DFT results

As measured, unstrained MnLi2F6 (P-3m1) has a volume of 10.44 Å³/atom (diffraction).
Task: estimate the GGA-PBEsol result for MnLi2F6 (P-3m1) (+2% biaxial strain in the (0001) plane).
Answer: atomic volume 10.4 Å³/atom

Q: What does r²SCAN give for ZrMgO3 (P4mm)?
A: The atomic volume is 14.2 Å³/atom.